| compound | space group | system | measured | method | result |
|---|---|---|---|---|---|
| VO$_2$ | Pbcn, #60 | - | VO2 (P21/c): volume 9.79 Å³/atom (diffraction) | MACE-MPA-0 (machine-learned potential) | V/N 10.3 Å³/atom |
| Ag$_2$W$_2$NbV$_3$ | Pmm2, #25 | under 3 GPa | - | GGA-PBEsol | near-Fermi-level density of states (DOS, window half-width ≈ 0.2 eV) 1.020 states/eV per atom |
| Al$_6$MnSi$_2$ | P-62m, #189 | - | - | MACE-MPA-0 (machine-learned potential) | lowest zone-center optical phonon frequency (negative if imaginary) 147.0 cm^-1 |
| InAu$_2$LaO$_4$ | C2/m, #12 | - | - | HSE | calculated bandgap energy 2.48 eV |
| PtSn$_2$HfSe$_8$ | P2/m, #10 | - | - | vdW-DF2 | heat of formation -0.52 eV atom⁻¹ |
| MgScS2 | R-3m | - | - | HSE | V/N 17.5 Å³/atom |
| Cu$_2$Nb | I4/mmm, #139 | - | - | SG4 | compression modulus 172 GPa |
| Cu$_3$Pt$_6$WMo$_2$ | Cmmm, #65 | (001) plane strained biaxially by -1% | - | HSE | near-Fermi-level density of states (DOS, window half-width ≈ 0.4 eV) 0.414 states/eV per atom |
| MgCa$_5$Te$_5$S | Cm, #8 | - | - | HSE | calculated bandgap energy 2.40 eV |
| PtTi$_2$Hf | Ama2, #40 | - | - | r2SCAN+rVV10 | heat of formation -0.63 eV atom⁻¹ |
| Rb3KCu2Sb2 | Pm | -3.6% uniaxial strain along [100], other dimensions held | - | r²SCAN | average nearest-neighbour interatomic distance 3.026 Å; shortest center-to-vertex distance in the K coordination polyhedron 3.555 Å; longest K–X distance (X = first-shell neighbor) 4.556 Å |
| CoCaSr$_2$S$_6$ | P2$_1$/c, #14 | in the Sr$_2$CaIrS$_6$ lattice | - | r²SCAN | Hill-averaged shear modulus G$_H$ 22.88 GPa; Hill Young's modulus E$_H$ 59.39 GPa; largest atomic spin magnetic moment 1.133 μB; VRH Poisson's ratio 0.298; aggregate compressional wave velocity V$_P$ 4.822 km/s; isotropic aggregate V$_S$ 2.586 km/s |
| Na$_2$CsPSe$_4$ | I-42m, #121 | - | - | r²SCAN | lowest zone-center optical phonon frequency (negative if imaginary) 32.68 cm^-1 |
| In2Ga3P5 | Imm2 | +1.6% biaxial strain in the (100) plane | - | GGA-PBEsol | hole effective mass m$_h$* harmonically averaged over directions 0.177 m0; elastic strain energy 5.614 meV atom⁻¹; average in-plane stress (tensile positive) 2.503 GPa |
| A15 IrNb$_3$ | - | +2.4% biaxial strain in (111), no Poisson relaxation | - | r²SCAN | average nearest-neighbour interatomic distance 2.687 Å; shortest center-to-vertex distance in the Nb coordination polyhedron 2.615 Å; longest Nb–X distance (X = first-shell neighbor) 3.218 Å |
| C$_{10}$H$_{10}$Cl$_4$N$_2$Pt | C2/m, #12 | under 3 GPa | - | DD-PBE0 | calculated bandgap energy 2.90 eV |